DFT (LDA) predicts that PbRuO3 (No. 221) (remark: doubtful) has a total magnetic moment per atom of 0.25 μ_B/atom.

SevenNet-0 (machine-learned potential) predicts that Ba2SnPbO6 (No. 123) has a lowest optical-branch frequency at the BZ center (negative for an imaginary mode) of -75.74 cm⁻¹.

PBE+D3(BJ) gives YOI (yttrium oxyiodide) (No. 129) a D_calc of 5.522 g/cm³, an average nearest-neighbor distance ⟨d_NN⟩ of 2.612 angstrom, an a-axis lattice constant of 3.914 angstrom, a c-axis lattice parameter of 9.100 angstrom and a mean distance d_avg of the 4 nearest atoms from the Y site of 2.242 angstrom. In the lab, YOI (P4/nmm) shows a = 3.92 Å.

MACE-MPA-0 (machine-learned potential) gives Ag3Cu3Sn2 (No. 187) (+2.4% [1-100] uniaxial strain, lateral dimensions fixed) an E(ε) − E(0) of 2.640 meV per atom and a longitudinal stress in uniaxial tension (+) or compression (−) of 1.969 GPa.